DFT results

Ba₆MgSi₂ in Immm, orthorhombic | r²SCAN | largest spin moment within a sphere 0.15 μB
F₈Pb₂Ru in C2/m, monoclinic | r²SCAN | largest spin moment within a sphere 1.14 μB
TcCl4 in Pbca | r2SCAN+rVV10 | largest spin moment within a sphere 1.85 μB | best other order less best altermagnet -1.0 meV per magnetic atom
CoS₆Ta₂ in C2/m, monoclinic | r2SCAN+rVV10 | largest spin moment within a sphere 1.01 μB
As₄FeLa₂Pd₃ in P-4m2, tetragonal | r²SCAN | largest spin moment within a sphere 2.86 μB
NiGeF6 in R-3 | r2SCAN+U | largest spin moment within a sphere 1.77 μB
NiMn2Se5 in Cmcm | r2SCAN+rVV10 | largest spin moment within a sphere 3.26 μB | best other order less best altermagnet -83 meV per magnetic atom
orthorhombic perovskite FeO₃Ti | r2SCAN+U | largest spin moment within a sphere 3.42 μB | best other order less best altermagnet -5.7 meV per magnetic atom; vs experiment: FeO3Ti (ilmenite, R-3): ordered moment 4 μB (for Fe)
Ga₂Mn in P4/mmm, tetragonal | r²SCAN | largest spin moment within a sphere 2.53 μB
hexagonal perovskite Ba₃Ir₂MgO₉ | r²SCAN | largest spin moment within a sphere 0.34 μB | best other order less best altermagnet -9.5 meV per magnetic atom
MnN in P-1, triclinic | r²SCAN | largest spin moment within a sphere 3.04 μB | best other order less best altermagnet -49 meV per magnetic atom; vs experiment: MnN (theta-MnN, tetragonally distorted NaCl type, I4/mmm): ordered moment 3.3 μB (for Mn, 300 K, neutron powder diffraction)
BiCoF₆Li in P-31c, trigonal | r2SCAN+U | largest spin moment within a sphere 2.64 μB